DFT results

- tetradymite-type Bi₂Se₂Te: r²SCANh calculated minimum direct band gap 1.392 eV [observed: Bi2Se2Te (alloy, R-3m): band gap = 0.25 eV (ARPES at 10-80 K)]
- Pt1 Ta1 Tl1 (F-43m, No. 216): HLE17 electron effective mass 0.56 m0